First-principles data

When LuAu (Pm-3m) is measured, the volume is 21.35 Å³/atom (diffraction).
Task: estimate the DFT (r2SCAN) result for B2 LuAu [Pm-3m].
Answer: V/N 21.6 Å3/atom

Q: What does optB88-vdW give for PbZnSe2 [#166] (pressure: 1 GPa)?
A: The near-Fermi-level density of states (DOS, window half-width ≈ 0.2 eV) is 0.024 states/eV per atom.

Task: estimate the DFT-PBE result for delta′-Ti2N [#141] (biaxial ε∥ = -1.6%, (001) plane).
Answer: near-Fermi-level density of states (DOS, window half-width ≈ 0.2 eV) 0.413 states/eV per atom, strain energy per atom 9.749 meV/atom and avg. in-plane stress (+ = tension) -7.855 GPa

Task: estimate the DFT-PBEsol result for Li3Fe3PdO8 [#166] (remark: doubtful: two programs disagree under PBEsol).
Answer: near-Fermi-level density of states (DOS, window half-width ≈ 0.4 eV) 0.405 states/eV per atom

Q: What does SevenNet-l3i5 (machine-learned potential) give for CuAu-I ordered InGaAs2 [#115] (remark: without LO-TO splitting)?
A: The top zone-centre optical mode is 218 1/cm.

Task: estimate the PBE+U result for Gd2OTe2 [#14].
Answer: largest local magnetic moment (spin contribution) 6.880 μ_B

Task: estimate the DFT-PBEsol result for MgZn2Te3 [#44] (biaxial ε∥ = +1%, (001) plane) (remark: without LO-TO splitting).
Answer: top zone-centre optical mode 255 1/cm

Experiment gives TiH2 (I4/mmm) a formation enthalpy of -144.3 kJ/mol (298.15 K).
Task: estimate the DFT-PBE result for ε-TiH2 [I4/mmm].
Answer: enthalpy of formation -0.51 eV per atom

Q: What does PET-MAD-S 1.6 (machine-learned potential) give for RbPb2PBr2 [#187] (biaxial ε∥ = +2%, (0001) plane)?
A: The V/N is 33.2 Å3/atom.

Task: estimate the PET-OMAD-S (machine-learned potential) result for TiHfSi [#194] (biaxial ε∥ = -1.2%, (0001) plane) (remark: without LO-TO splitting).
Answer: top zone-centre optical mode 367 1/cm

Task: estimate the DFT-PBEsol result for CdMn2GeO6 [#164].
Answer: enthalpy of formation -1.40 eV per atom

Task: estimate the DFT-PBE result for HfZrO3S [#25] (remark: doubtful: it relaxed to a cell whose proportions differ from the given one's by over 8%).
Answer: harmonic mean of the directional hole effective masses 1.411 mₑ

Experiment gives unstrained SnSe (orthorhombic, distorted NaCl, Pnma) a hole mass of 0.15 m_e.
Q: What does DFT (LDA) give for orthorhombic SnSe [#62] (+2.25% shear deformation between [001] and [100])?
A: The harmonic mean of the directional hole effective masses is 0.244 mₑ.

Task: estimate the PET-OMat-S (machine-learned potential) result for LuTlSe2 [R-3m].
Answer: min. optical phonon freq. at Γ (imag. as negative) 37.27 1/cm

Q: What does DFT-PBEsol give for a sheet of Sc2SeTe2 (+3% uniaxial strain in its plane, at right angles to a shortest lattice vector)?
A: The ionisation energy is 5.37 eV.

Task: estimate the LAK result for Hf2ZrSiO8 [#21] (lattice parameters set to Hf2ZrTiO8 values).
Answer: conduction-band effective mass 1.02 mₑ